Simulation summary

- monoclinic Cu2AgAl3S6 (space group C2, No. 5): GGA-PBEsol longitudinal speed of sound in a polycrystal 5.799 km/s, transverse speed of sound in a polycrystal 2.803 km/s, elastic Debye temperature 352.4 K
- rhombohedral CoNi3 (space group R-3m, No. 166): r²SCAN+rVV10 density of states within about 0.2 eV of the Fermi level 1.053 states/eV per atom, mean Fermi velocity 3.482 10⁵ m/s, spin polarisation near the Fermi level -73.52 %, largest spin moment on one atom 1.933 μB [measured: CoNi3 (alloy, Fm-3m): ordered moment 1.9 μB (for Co, neutron diffuse scattering)]
- triclinic CaAgI5Br (space group P1, No. 1): GGA-PBEsol formation energy -0.86 eV/atom
- tetragonal GaAl4Sb5 (space group I-4m2, No. 119): r²SCAN bulk modulus 56 GPa
- VMnGa2 (space group F-43m): GGA-PBEsol formation energy -0.03 eV/atom
- monoclinic TaNbPt2Pd8 (space group C2/m, No. 12), uniaxially strained by +4.5% along [100], zero transverse strain: CHGNet 0.3.0 (machine-learned potential) (remark: without LO-TO splitting) highest zone-center phonon 135 cm-1
- Pd2Se2IBr3 (space group Pm), on the lattice of Pd2Te2IBr3: rVV10 (remark: without LO-TO splitting) highest zone-center phonon 214 cm-1
- tetragonal HfPdZnSi2 (space group I-4m2, No. 119): GGA-PBEsol volume 15.1 Å³/atom